Computed values

Within PBEsol, Pd3Ag (C2/m) is found to have a mean atomic volume of 15.0 Å³ per atom.
Within PET-OMat-S+D3(BJ) (machine-learned potential), YLiSe2 (P-3m1) is found to have a mean atomic volume of 22.1 Å³ per atom.
Ca4Cu3AuGa2 (Cm) (+2% biaxial strain in the (001) plane) was studied in PET-MAD-S 1.6 (machine-learned potential), where its mean atomic volume equals 21.8 Å³ per atom.
Na2MgCl4 (Cmmm) was studied in r2SCAN+D3(BJ), where its mean atomic volume equals 23.3 Å³ per atom.
Within PBEsol, Mg10GdY (C2/m) is found to have a mean atomic volume of 24.1 Å³ per atom.
Within PBEsol, SrSnS2 (Pm) is found to have a mean atomic volume of 25.6 Å³ per atom.
Within r²SCAN, MgNi2P2 (I4/mmm) is found to have a mean atomic volume of 13.1 Å³ per atom.
Within HSE12s, magnesium silicide (Fm-3m) is found to have a mean atomic volume of 21.1 Å³ per atom. In experiments on it, the volume is 21.22 Å³/atom (diffraction).
Ba3GeS3O2 (Cmm2) was studied in r²SCAN, where its mean atomic volume equals 26.4 Å³ per atom.
Sr2PtH4 (I4/mmm) was studied in vdW-DF3-opt1, where its mean atomic volume equals 14.1 Å³ per atom.
Within PBEsol, HgTl2SnBr4 (C2/m) is found to have a mean atomic volume of 31.7 Å³ per atom.
In4GaAsSb4 (Imm2) (at 3 GPa) was studied in PET-OMat-S (machine-learned potential), where its mean atomic volume equals 31.7 Å³ per atom.